DFT results

## wurtzite GaP (P63mc), -1.5% biaxial strain in the (0001) plane
PBE+D3 results
volume: 20.4 Å³/atom
measured: unstrained GaP (F-43m): volume = 20.24 Å³/atom (diffraction)

## wurtzite MgO (P63mc), on the lattice of ZnO
PBEsol results
bulk modulus: 124 GPa
measured: unstrained MgO (periclase, Fm-3m): bulk modulus = 160 GPa (isothermal)

## BaCaH₁₈Re₂ (P-3m1), under uniaxial strain of +2.4% in the [0001] direction
PBE results
mean electron effective mass: 1.56 m_e

## HfO₂ (P4₂/nmc)
PBE results
shear modulus (Hill average): 58.36 GPa
Young's modulus (Hill average): 158.3 GPa
elastic constant C11: 365.7 GPa
elastic constant C12: 229.2 GPa
elastic constant C13: 59.89 GPa
measured: HfO2 (P21/c): shear modulus = 109.2 GPa (powder, sonic resonance at room temperature); HfO2 (monoclinic, P21/c): Young's modulus = 240 GPa (298 K)

## Cd₂MgTe₃ (P3m1), under uniaxial strain of +1.2% in the [11-20] direction
MACE-MPA-0 (machine-learned potential) results
volume: 36.2 Å³/atom

## PdNi3Ge4 (Pm)
PET-OMat-S (machine-learned potential) results
formation energy: -0.31 eV/atom

## SiTa (I-4m2)
PBE results
volume: 16.9 Å³/atom

## CoAgAlSb (Pmn21)
PW91 results
density of states within about 0.2 eV of the Fermi level: 0.552 states/eV per atom